## ordered W0.5Mo0.5S0.75Te1.25 (Pm), +1.5% uniaxial strain along [100]
PBE+D3(BJ) results
volume: 22.1 Å³/atom

## PbSi2Ge3 (C222)
MACE-MPA-0 (machine-learned potential) results
bulk modulus: 54 GPa

## TiOF2 (P4/mmm), at 3 GPa
PBE results
volume: 14.0 Å³/atom

## Ge2Sb2S5 (Cm)
r2SCAN results
density: 4.071 g/cm³
mean distance to the nearest neighbour: 2.453 Å
lattice constant a: 12.65 Å
lattice constant b: 5.482 Å
lattice constant c: 8.943 Å
β of the conventional cell: 133.8 °

## VSnS4 (P2/m)
PBE+D3(BJ) results
volume: 19.5 Å³/atom

## Ge7Sn (P3m1), +1% biaxial strain in the (0001) plane
HSE06 results
computed band gap: 0.00 eV
measured: Ge7Sn (alloy, Fd-3m): band gap 0.46 eV (film, 295 K, photoluminescence peak)

## cubic NaTaO3 (Pm-3m), at 8 GPa
PBE results
computed smallest direct gap: 3.146 eV
measured: NaTaO3 (perovskite, Pnma) at ambient pressure: band gap 4.0 eV (powder, solid-state synthesis at 850 °C)

## ordered Ge0.5Si0.5P (P3m1), at 1 GPa
rVV10 results
computed smallest direct gap: 1.063 eV

## Sr2TiSnO6 (P4/mmm)
BLYP+U results
computed smallest direct gap: 2.488 eV

## ordered Ti0.75Zr0.25Si (Pmmm)
PBEsol results
volume: 15.0 Å³/atom

## Zn5SSe3Te (Imm2), +3% biaxial strain in the (001) plane
LDA results
volume: 23.0 Å³/atom

## TiFeO3 (Cmcm)
PBEsol results
formation energy: -2.17 eV/atom
measured: TiFeO3 (R-3): formation enthalpy -295.55 kcal/mol (298 K)

## natrite (Na2CO3), -1.5% biaxial strain in the (001) plane
PBEsol+D3(BJ) results
volume: 10.8 Å³/atom
measured: unstrained Na2CO3 (C2/m): volume 11.56 Å³/atom (295 K, diffraction)

## TaMoCo6 (P-6m2)
PET-OMat-S (machine-learned potential) results
volume: 11.7 Å³/atom

## TiPbCSn (P3m1)
PBE results
magnetic moment: 0.30 μB/atom

## tetragonal PbTiO3 (P4mm)
r2SCAN results
computed band gap: 2.12 eV

## GeSi2N4 (Pm), -1% biaxial strain in the (001) plane
PBE results
volume: 11.2 Å³/atom

## W6CoCu (Pm-3)
MS2 results
spin polarisation near the Fermi level: -9.39 %
largest spin moment on one atom: 1.451 μB

## Al4Te2SeS (P3m1)
PBE+D3(BJ) results
volume: 26.5 Å³/atom

## GeSi2O6 (C222), +0.8% biaxial strain in the (010) plane
PBEsol results
lattice constant a: 5.213 Å
lattice constant b: 8.991 Å
lattice constant c: 5.741 Å
density: 2.775 g/cm³
mean distance to the nearest neighbour: 1.643 Å
shortest distance from Si to its first shell of neighbours: 1.627 Å

## GaAl2N3 (P3m1)
PBE results
lattice constant a: 3.148 Å
lattice constant c: 7.712 Å
density: 4.158 g/cm³
mean distance to the nearest neighbour: 1.913 Å

## ordered MoS0.5Se1.5, free-standing 2D crystal
PBEsol results
remark: doubtful
electron affinity: 3.75 eV

## Zr18FeCo4Si4 (Pm)
PBE results
largest spin moment on one atom: 1.560 μB

## RuMoN2 (R-3m), at 2 GPa
r2SCAN results
density of states within about 0.2 eV of the Fermi level: 0.719 states/eV per atom
mean Fermi velocity: 4.457 10⁵ m/s

## ordered Hf0.5Zr0.5S1.5Se0.5 (P3m1), +3.6% biaxial strain in the (0001) plane
MACE-MPA-0+D3(BJ) (machine-learned potential) results
energy relative to the unstrained cell: 26.13 meV/atom
mean in-plane stress, positive in tension: 4.781 GPa

## YMnAu2Sn (P4_2/mnm)
PBE results
lattice constant a: 7.779 Å
lattice constant c: 7.057 Å

## Ta2NbVO10 (Amm2)
r2SCAN+D3(BJ) results
remark: doubtful: it includes the strain energy of another functional's geometry
formation energy: -2.75 eV/atom

## Ni5AuSn2 (Amm2), at 5 GPa
LDA results
computed band gap: 0.00 eV

## Bi2FeAlO6 (R3)
HSE06 results
computed band gap: 3.18 eV

## Ca2HfSnO6 (C2/m)
LDA results
electron effective mass: 0.53 m_e

## VMoCo2Si2 (P-4m2), at 3 GPa
SevenNet-l3i5 (machine-learned potential) results
volume: 13.6 Å³/atom

## InGaScAlS6 (R3)
SevenNet-0 (machine-learned potential) results
remark: without LO-TO splitting
highest zone-center phonon: 340 cm-1